{"formula": "thio-LISICON Li₄GeS₄", "case": "using the r²SCAN-relaxed structure", "xc": "B3LYP", "calculated energy gap [eV]": 3.97, "lab value": "band gap = 4.13 eV (orthorhombic)"}
{"formula": "ZrS₃", "sg": "P2₁/m, monoclinic", "xc": "HSE06", "calculated energy gap [eV]": 1.98, "lab value": "optical gap = 2.17 eV (monoclinic, single crystal, optical transmission)"}
{"formula": "orthorhombic perovskite AgNbO₃", "sg": "Pbcm, orthorhombic", "case": "using the r²SCAN-relaxed structure", "xc": "G₀W₀@r2SCAN", "calculated energy gap [eV]": 3.30, "lab value": "band gap = 2.8 eV (polycrystal, UV-vis absorption)"}
{"formula": "HoN", "sg": "Fm-3m, cubic", "case": "using the r²SCAN-relaxed structure", "xc": "G₀W₀@r2SCAN", "remark": "4f levels left out", "calculated energy gap [eV]": 0.92, "lab value": "HoN (Fm-3m): smallest direct gap = 1.48 eV (film, optical spectroscopy)"}
{"formula": "CdCl2-type NiCl2", "sg": "R-3m", "xc": "PBEsol", "calculated energy gap [eV]": 0.97, "lab value": "band gap = 4.7 eV"}
{"formula": "SrMg₃SiN₄", "sg": "I4₁/a, tetragonal", "case": "using the r²SCAN-relaxed structure", "xc": "mTASK", "calculated energy gap [eV]": 4.48, "lab value": "band gap = 3.9 eV"}
{"formula": "Na₂SrGeS₄", "sg": "R3c, rhombohedral", "case": "using the r²SCAN-relaxed structure", "xc": "an optimally tuned hybrid with spin-orbit coupling", "calculated energy gap [eV]": 4.83, "lab value": "optical gap = 3.8 eV (at an unstated temperature, from the absorption edge)"}
{"formula": "RuSe₂", "sg": "Pa-3, cubic", "xc": "HSE06", "calculated energy gap [eV]": 1.46, "lab value": "band gap = 0.9 eV"}
{"formula": "TaCl₅", "sg": "C2/m, monoclinic", "xc": "r2SCAN-L", "calculated energy gap [eV]": 2.89}
{"formula": "Nd₄InSbS₉", "sg": "P4₃2₁2, tetragonal", "case": "using the r²SCAN-relaxed structure", "xc": "G₀W₀@HSE06", "remark": "4f levels left out", "calculated energy gap [eV]": 3.72, "lab value": "Nd4InSbS9 (tetragonal): band gap = 2.12 eV"}
{"formula": "hauerite (MnS₂)", "sg": "Pa-3, cubic", "xc": "rVV10", "calculated energy gap [eV]": 0.00, "lab value": "band gap = 2.0 eV (approximate value quoted from Zhou et al.)"}
{"formula": "Li₂In₂SiS₆", "sg": "Cc, monoclinic", "xc": "B3LYP", "calculated energy gap [eV]": 3.48, "lab value": "band gap = 3.61 eV (powder)"}
{"formula": "rock-salt NaBr", "case": "structure relaxed with r2SCAN+rVV10", "xc": "r2SCAN0", "calculated energy gap [eV]": 6.65, "lab value": "band gap = 7.1 eV"}
{"formula": "Ruddlesden-Popper Sr₂TiO₄", "sg": "I4/mmm, tetragonal", "case": "using the r²SCAN-relaxed structure", "xc": "HSE06", "calculated energy gap [eV]": 3.51, "lab value": "band gap = 3.25 eV (powder, photoelectrochemical photocurrent spectrum)"}
{"formula": "Fe3Al2Si4", "sg": "Cmcm", "xc": "OFR2", "calculated energy gap [eV]": 0.00}
{"formula": "Rb₃Sb₂Br₉", "sg": "P-3m1, trigonal", "xc": "HSEsol", "calculated energy gap [eV]": 2.29, "lab value": "optical gap = 2.48 eV"}
{"formula": "Cs2AgBiBr6", "sg": "Fm-3m", "xc": "RPBE", "calculated energy gap [eV]": 1.57, "lab value": "band gap = 2.19 eV (double perovskite, earlier high-pressure experiment)"}
{"formula": "Tl₂TeI₆", "sg": "P2₁/c, monoclinic", "xc": "PBE0", "calculated energy gap [eV]": 3.00, "lab value": "optical gap = 1.47 eV (optical)"}
{"formula": "CrCl3", "sg": "C2/m", "case": "on the r2SCAN+U+rVV10 structure", "xc": "HSE06", "calculated energy gap [eV]": 3.90, "lab value": "optical gap = 3.1 eV (monoclinic layered, optical transmission)"}
{"formula": "half-Heusler DyNiSb", "case": "using the r²SCAN-relaxed structure", "xc": "DD-r2SCANH", "remark": "4f levels left out", "calculated energy gap [eV]": 0.58, "lab value": "band gap = 0.13 eV (quoted experiment)"}
{"formula": "braunite (Mn₇SiO₁₂)", "xc": "HSE06+D3", "remark": "D3 may have made this false", "calculated energy gap [eV]": 1.83}
{"formula": "3R-AgInO₂", "case": "using the r²SCAN-relaxed structure", "xc": "DD-RSH-CAM with spin-orbit coupling", "calculated energy gap [eV]": 2.35, "lab value": "band gap = 2.0 eV"}
{"formula": "hexagonal perovskite Ba₅Nb₄O₁₅", "case": "using the r²SCAN-relaxed structure", "xc": "r2SCAN with its own U and V", "calculated energy gap [eV]": 4.23, "lab value": "band gap = 3.59 eV (powder, UV-vis diffuse reflectance)"}
{"formula": "Nd2Zr2O7", "sg": "Fd-3m", "xc": "LDA", "remark": "4f levels left out", "calculated energy gap [eV]": 3.42}
{"formula": "tetragonal TlS", "sg": "I4/mcm, tetragonal", "xc": "r2SCANh", "calculated energy gap [eV]": 1.40, "lab value": "band gap = 0.9 eV"}
{"formula": "RbPb₂Br₅", "sg": "I4/mcm, tetragonal", "case": "structure relaxed with r2SCAN+rVV10", "xc": "G₀W₀@r2SCAN, plus r2SCAN's shift by spin-orbit coupling", "calculated energy gap [eV]": 4.13, "lab value": "optical gap = 3.36 eV (tetragonal (NH4)Pb2Br5 type, powder, 300 K, diffuse reflectance UV-Vis)"}
{"formula": "GaCl3", "sg": "C2/m", "xc": "BLYP", "remark": "it relaxed far from the starting structure", "calculated energy gap [eV]": 4.37}
{"formula": "sursassite Mn₂Al₃Si₃O₁₁(OH)₃", "xc": "optB88-vdW", "calculated energy gap [eV]": 2.32}
{"formula": "LiClO4", "sg": "Pnma", "xc": "PBE", "calculated energy gap [eV]": 5.78}
{"formula": "crednerite CuMnO₂", "case": "geometry optimized at the r²SCAN+U level", "xc": "PBE0", "calculated energy gap [eV]": 2.65}
{"formula": "NaI", "sg": "Fm-3m, cubic", "case": "structure relaxed with r2SCAN+rVV10", "xc": "G₀W₀@r2SCAN", "calculated energy gap [eV]": 6.23, "lab value": "band gap = 5.9 eV (at an uncertain temperature)"}
{"formula": "permingeatite (Cu₃SbSe₄)", "xc": "HSE06+D3", "calculated energy gap [eV]": 0.31, "lab value": "band gap = 0.31 eV (300 K, reported gaps scatter widely, probably defects, absorption)"}